Calculated properties

Within r²SCAN, terbium oxyselenide (space group I4/mmm) is found to have a largest spin moment on one atom of 5.814 μB. In experiments on Tb2O2Se (P-3m1), the ordered moment is 6.5 μB (for Tb, 1.5 K). ZnPt2Fe (space group P4/mmm) (-1.2% biaxial strain in the (001) plane) was studied in BLYP, where its calculated band gap equals 0.00 eV. Within DD-RSH-CAM, Na2H16SO12 (space group P-1) (+2.25% biaxial strain in the (001) plane) is found to have a calculated band gap of 10.59 eV. Pd9Mn7 (space group I4/mmm) (at 6 GPa) was studied in GGA-PBEsol (remark: not the ground state), where its volume equals 13.9 Å³/atom. Within HSE, red lead (space group Pbam) (+1% uniaxial strain along [100], other dimensions held) is found to have a calculated smallest direct gap of 2.639 eV and a hole mass (harmonic mean over directions) of 0.730 m_e. InAgNiCu (space group Pmm2) was studied in LDA, where its density of states within about 0.2 eV of the Fermi level equals 0.444 states/eV per atom. NbZr4C4 (space group I4/m) was studied in HSE12s, where its density of states within about 0.2 eV of the Fermi level equals 0.427 states/eV per atom, its shear modulus (Hill average) equals 128.9 GPa, its Young's modulus (Hill average) equals 320.4 GPa, its elastic constant C11 equals 409.2 GPa, its elastic constant C12 equals 76.12 GPa and its elastic constant C13 equals 137.0 GPa. GaIn3BSb5 (space group R3m) was studied in HSE, where its density of states within about 0.2 eV of the Fermi level equals 0.037 states/eV per atom. Within vdW-DF-C09, LaCuZnGe2 (space group I-4m2) is found to have a volume of 18.5 Å³/atom. Within GFN1-xTB (tight binding), HgPb3Se4 (space group P1) (remark: doubtful) is found to have a volume of 25.4 Å³/atom. SrCrS2 (space group P4/nmm) was studied in GGA-PBEsol, where its density of states within about 0.2 eV of the Fermi level equals 0.232 states/eV per atom, its spin polarisation near the Fermi level equals 11.72 %, its largest spin moment on one atom equals 3.233 μB, its magnetocrystalline anisotropy (positive for an easy axis) equals 0.044 meV/atom, its magnetocrystalline anisotropy per volume (positive for an easy axis) equals 0.330 MJ/m³ and its orbital moment of the most magnetic element equals -0.021 μB. Within PET-OMAD-S (machine-learned potential), wurtzite cadmium sulfide is found to have a volume of 24.8 Å³/atom. Experimentally, it has a volume of 25.12 Å³/atom (diffraction).